EuOH (R-3m, no. 166); PBEsol+SOC; magnetic moment per atom 1.99 μ_B/atom
CuSeO3 (P-1, no. 2); HSE03 (remark: not the ground state); magnetic moment per atom 0.20 μ_B/atom [expt.: CuSeO3 (Pnma): saturation moment per atom 0.14 μB (powder, magnetometry)]
Al2AgCo2 (C2/m, no. 12); r²SCAN; magnetic moment per atom 0.72 μ_B/atom
Co2EuGe2 (I4/mmm, no. 139); r²SCAN; magnetic moment per atom 1.39 μ_B/atom
PbCrF6 (R-3), on the lattice of PbMoF6; r²SCAN (remark: doubtful: it relaxed to a cell whose proportions differ from the given one's by over 8%); magnetic moment per atom 0.25 μ_B/atom
NiZn5O6 (C2/m, no. 12), [100]–[010] shear strain: +1.5%; WC; magnetic moment per atom 0.17 μ_B/atom
InCu4Mn (F-43m, no. 216), +3% uniaxial deformation along [110]; WC; magnetic moment per atom 0.68 μ_B/atom
V2CoS6 (C2/m, no. 12); r2SCAN+D3(BJ); magnetic moment per atom 0.11 μ_B/atom
SnAgNiPd (I-4m2, no. 119), same cell size and shape as PdNiCuSn; HSEsol; magnetic moment per atom 0.02 μ_B/atom
Rb2CuBr3Cl (Amm2), on the lattice of Rb2AgBr3Cl; r²SCAN; magnetic moment per atom 0.14 μ_B/atom
NbAgCo4 (F-43m); HSE (remark: doubtful); magnetic moment per atom 1.00 μ_B/atom
GaFe8 (I4/mmm, no. 139); DFT-LDA; magnetic moment per atom 1.89 μ_B/atom
PbFe2Ba3Se9 (P-3m1, no. 164); r²SCAN; magnetic moment per atom 0.48 μ_B/atom
SrTiF5 (C2/c), at 4.5 GPa; r2SCANh; magnetic moment per atom 0.14 μ_B/atom
D022 Pt3V; r2SCAN+SOC; magnetic moment per atom 0.27 μ_B/atom [expt.: saturation moment per atom 0.025 μB (4.2 K, high-field magnetization to 150 kOe)]
BaIrSiO6 (P312), +1% uniaxial strain along [11-20]; HSE; magnetic moment per atom 0.33 μ_B/atom